Calculated properties

formula  symmetry  system  theory  remark  result  observed
W2Mo2S7Se  P3m1  +0.75% biaxial strain in the (0001) plane  r2SCAN+D3(BJ)  -  lowest optical-branch frequency at the BZ center (negative for an imaginary mode) 17.89 cm-1  -
Pd3K2Te4  Fmmm, no. 69  -  PBEsol  -  Debye temperature derived from elastic moduli 120.8 K  -
CaGeTe2  R-3m, no. 166  at 3 gigapascals  PET-OMat-S (machine-learned potential)  -  average volume per atom 28.5 A^3/atom  -
HfBaSb2O8  C2/m, no. 12  -  GW (G0W0 from HSE06)  -  theoretical VBM–CBM gap 5.39 eV  -
SnNi8Y2Ge  Immm, no. 71  -  PBEsol  -  average volume per atom 14.2 A^3/atom  -
V3MoTi4C4  R3m, no. 160  -  r2SCAN+SOC  -  average volume per atom 12.2 A^3/atom  -
Sb2Te3  P-3m1, no. 164  -  r2SCAN+D3(BJ)  -  average volume per atom 33.3 A^3/atom  Sb2Te3 (R-3m): volume 31.97 Å³/atom (302 K, diffraction)
ScZnAlO4  Imma  -  PET-OMat-S (machine-learned potential)  -  K_0 162 GPa  -
YGa3N4  Pmm2  -  r²SCAN  doubtful: two programs disagree under PBEsol  average high-frequency dielectric constant 6.121; n_avg (long-wavelength limit, mean over directions) 2.474  -
TaLiO3  P-1, no. 2  -  r²SCAN  -  lattice constant a 5.082 Å; unit-cell parameter b 5.159 Å; unit-cell edge length c 5.316 Å; theoretical density 6.392 g/cc; mean nearest-neighbor separation 1.960 Å; average nearest-neighbor distance around Ta (CN = 6) 1.992 Å  TaLiO3 (3m, R3c): density 7.45 g/cm³ (single crystal)
Al2GaB2N5  R3m, no. 160  (0001) biaxial strain, ε = -0.75%  r²SCAN  -  lowest optical-branch frequency at the BZ center (negative for an imaginary mode) 114.6 cm-1  -
AgAuZr2  Cmmm, no. 65  -  rev-vdW-DF2  -  density of states N(E) averaged over approximately E_F ± 0.2 eV 1.005 states/eV per atom; average Fermi velocity 5.069 10⁵ m/s  -
Hg3ZnTeSe3  Cm, no. 8  -  r²SCAN  -  average volume per atom 29.1 A^3/atom  -
Al3PAs2  P3m1, no. 156  (0001) biaxial strain, ε = +2.4%  r²SCAN  -  lattice constant a 4.060 Å; unit-cell edge length c 9.605 Å; theoretical density 3.170 g/cc; mean nearest-neighbor separation 2.429 Å; distance from arsenic to the closest atom in its first coordination shell 2.458 Å; maximum distance from As to its first-shell neighbors 2.478 Å  -
InGeCrF6  P3, no. 143  keeping the InSnCrF6 lattice  rVV10  without LO-TO splitting  highest optical phonon frequency at Γ 533 cm-1  -
Al3PtZr2  P3m1, no. 156  -  PBEsol  without LO-TO splitting  highest optical phonon frequency at Γ 349 cm-1  -
AlY3N  Pm-3m, no. 221  -  r²SCAN  -  resistivity ρ at 300 K 25.4 μΩ cm  -
OsSrCs2O6  Fm-3m, no. 225  -  r²SCAN  -  lowest optical-branch frequency at the BZ center (negative for an imaginary mode) 86.69 cm-1; average high-frequency dielectric constant 4.128; n_avg (long-wavelength limit, mean over directions) 2.032; optical anisotropy Δn (n_e − n_o) 0.000  -
ZnCuAu2  P4/mmm, no. 123  -  r²SCAN  -  lowest optical-branch frequency at the BZ center (negative for an imaginary mode) 67.69 cm-1  -
Cd3MgS2Se2  Fmm2, no. 42  -  PBEsol  -  CBM effective mass 0.13 mₑ  -
Rb2MnCl4Br2  I4/mmm  on the lattice of K2MnCl4Br2  AM05+U+SOC  -  maximum site-projected spin moment 3.497 μ_B; highest atom-resolved orbital moment m_L in absolute value 0.003 μ_B  -
Rb2ThAu2Se4  C2/m  -  r²SCAN  -  theoretical VBM–CBM gap 1.24 eV  -
Zn2CdMgTe4  P-42m, no. 111  -  r²SCAN  -  CBM effective mass 0.13 mₑ  -
MoKLiO4  I-4, no. 82  -  BEEF-vdW  -  average volume per atom 19.8 A^3/atom  -